Within DFT-PBE, Ir6TiScB (space group F-43m) is found to have a V/N of 14 Å³/atom.
Mo4NbTaP6 (space group Cm) (under biaxial strain of -1.5% in the (100) plane) was studied in DFT-PBEsol, where its V/N equals 14 Å³/atom.
WO3 (space group Pm-3m) was studied in DFT (LDA), where its V/N equals 13 Å³/atom. In experiments on WO3 (P21/c), the volume is 13.22 Å³/atom (diffraction).
Within WC, Hg5S4Se (space group Cm) is found to have a V/N of 26 Å³/atom.
RbCsCl2 (space group P-3m1) was studied in MACE-MPA-0 (machine-learned potential), where its V/N equals 40 Å³/atom.
ZrTiO4 (space group I-4m2) (+1% biaxial strain in the (001) plane) was studied in PET-OMat-S+D3(BJ) (machine-learned potential), where its V/N equals 13 Å³/atom.
Mn5Se8 (space group C2/m) was studied in DFT-PBEsol, where its V/N equals 18 Å³/atom.
Within PBEsol+U, SnTiBa2O6 (space group Amm2) (+0.8% strain applied along the [001] axis) is found to have a V/N of 14 Å³/atom.
rammelsbergite (NiAs2) (under biaxial strain of +2.4% in the (001) plane) was studied in MACE-MPA-0 (machine-learned potential), where its V/N equals 17 Å³/atom. When unstrained NiAs2 (Pnnm) is measured, the volume is 16.29 Å³/atom (diffraction).
WCdMg2Te6 (space group I4/m) was studied in PET-OMAD-S (machine-learned potential), where its V/N equals 29 Å³/atom.
Within DFT-PBEsol, AlIn2P3 (space group I-4m2) is found to have a V/N of 24 Å³/atom.
Within DFT-PBE, Zn2SSe (space group P3m1) (+4.5% strain applied along the [11-20] axis) is found to have a V/N of 22 Å³/atom.
Within DFT (LDA), AlScY6N8 (space group C2/m) is found to have a V/N of 13 Å³/atom.
Sn3Cu12Sb (space group Pmm2) (under biaxial strain of -1.5% in the (001) plane) was studied in DFT-PBE, where its V/N equals 15 Å³/atom.
WTaS4 (space group P-6m2) (under biaxial strain of -0.5% in the (0001) plane) was studied in PBE+D3(BJ), where its V/N equals 18 Å³/atom.
CdHg4SeTe4 (space group R-3m) was studied in MACE-MPA-0 (machine-learned potential), where its V/N equals 28 Å³/atom.
WHfO5 (space group Amm2) was studied in SevenNet-0 (machine-learned potential), where its V/N equals 15 Å³/atom.
Pd2As (space group Cmc21) (under biaxial strain of +0.75% in the (001) plane) was studied in DFT-r2SCAN, where its V/N equals 16 Å³/atom. Measurements on unstrained Pd2As (Cmc21) find a volume of 14.98 Å³/atom (diffraction).
Within MACE-MPA-0 (machine-learned potential), InAlP2 (space group R-3m) is found to have a V/N of 19 Å³/atom.
Within DFT-PBEsol, Bi2Sr (space group Cmcm) is found to have a V/N of 32 Å³/atom.
Within DFT-PBEsol, CdBa3F8 (space group Pm) (-1.2% strain applied along the [100] axis) is found to have a V/N of 16 Å³/atom.
NbZrN2 (space group Imma) (-0.5% strain applied along the [100] axis) was studied in DFT-PBEsol, where its V/N equals 11 Å³/atom.
Within r2SCAN+D3(BJ), 2H-SnS2 (space group P-3m1) (under biaxial strain of +1% in the (0001) plane) is found to have a V/N of 23 Å³/atom.
Within DFT-PBE, TaLuO4 (space group Cmmm) is found to have a V/N of 13 Å³/atom. As measured, TaLuO4 (P2/c) has a volume of 11.92 Å³/atom (diffraction).
Within DFT-r2SCAN, H2ZrTeO6 (space group R-3) (external pressure of 16 GPa) is found to have a V/N of 9 Å³/atom.
Within DFT-PBEsol, thortveitite-type Lu2Si2O7 is found to have a V/N of 13 Å³/atom. In experiments on it, the volume is 12.51 Å³/atom (293 K, diffraction).
Ni2PdTiSi4 (space group Pm) was studied in DFT-PBEsol, where its V/N equals 13 Å³/atom.
LuF3 (space group P-3m1) (external pressure of 12 GPa) was studied in PBE+D3, where its V/N equals 13 Å³/atom.
Ga5P3As2 (space group I-4m2) was studied in GFN1-xTB (tight binding), where its V/N equals 23 Å³/atom.
Y2Sr2CP2 (space group P-6m2) (-1.5% strain applied along the [1-100] axis) was studied in DFT-PBEsol, where its V/N equals 26 Å³/atom.
WSSe (space group P-3m1) (under biaxial strain of +2% in the (0001) plane) was studied in PBE+D3(BJ), where its V/N equals 19 Å³/atom.
Within SCAN, Pb5SSe4 (space group R3m) is found to have a V/N of 36 Å³/atom.